- hafnium titanium vanadium oxide Hf₂TiVO₈ (P-42m, #111), on the lattice of Hf2ZrTiO8: PBEsol+U magnetization M 0.1 μ_B/atom
- ordered AlP₀.₂₅As₀.₇₅ (Amm2, #38), -2.4% biaxial strain in the (001) plane: GFN1-xTB (tight binding) cell volume per atom 21 Å³ per atom
- scandium aluminate perovskite: MACE-MPA-0 (machine-learned potential) cell volume per atom 10 Å³ per atom; vs experimental value: volume 9.30 Å³/atom (293 K, diffraction)
- As2 B1 Ga1 (R3m, #160): DFT-PBEsol cell volume per atom 18 Å³ per atom
- Cl1 I1 Ni1 (R3m, #160), at 2 GPa: DFT-r2SCAN largest local magnetic moment (spin contribution) 1.474 μB
- Mn2 P2 S3 Se3 (Cm, #8), -1% biaxial strain in the (001) plane: DFT (LDA) largest local magnetic moment (spin contribution) 4.397 μB, energy difference ΔE with respect to the unstrained lattice 1.705 meV/atom, average in-plane normal stress (+ tensile, − compressive) -1.381 GPa; vs experimental value: unstrained MnPS1.5Se1.5 (alloy, layered rhombohedral, MnPSe3 type, R-3): ordered moment 4.37 μB (for Mn, 15 K, neutron magnetic PDF)
- O8 Si1 Zr3 (Pmmm, #47): DFT-PBE (remark: doubtful: it includes the strain energy of another functional's geometry) formation energy per atom -2.8 eV atom⁻¹
- Ga2Al5P2As5 (R3m), -3% uniaxial strain along [1-100]: DFT-PBE m_e* 0.40 mₑ
- Cl1 Ga2 Sb1 (P-6m2, #187): rev-vdW-DF2 cell volume per atom 29 Å³ per atom
- MgPbF6 (P4/mmm), at 4.5 GPa: DFT-PBEsol density of states within about 0.2 eV of the Fermi energy 0.297 states/eV per atom
- ordered Ge₀.₂₅Si₀.₇₅O₂ (C2/m, #12): GW (G0W0@PBE) calculated band-gap energy 6.9 eV
- tantalum niobium oxide TaNbO₅ (P2/m, #10), +1.5% biaxial strain in the (001) plane: DFT-PBEsol (remark: doubtful) m_e* 0.44 mₑ